Computed values

1. Cd3Be3Se5Te (space group P3m1): evGW0@r2SCAN calculated smallest direct gap 2.281 eV
2. tetragonal silver iron iodide AgFeI4 (space group I-4, tetragonal): DFT (r2SCAN) (remark: not the ground state) lattice constant a 6.397 Å, lattice constant c 11.83 Å, density 4.605 g/cm³, mean distance to the nearest neighbour 2.606 Å
3. rhombohedral BaCO3 (space group R3m, rhombohedral), -0.5% equibiaxial strain in (0001): MACE-MPA-0+D3(BJ) (machine-learned potential) volume 15.5 Å³/atom [observed: unstrained BaCO3 (Pnma): volume = 15.19 Å³/atom (diffraction)]
4. rhombohedral nickel platinum telluride NiPt2Te6 (space group R-3, rhombohedral): PBEsol+DMFT largest lasting moment of a d shell in the paramagnet 0.149 μB, largest instantaneous moment of a d shell 1.012 μB, mass enhancement of the quasiparticles 1.109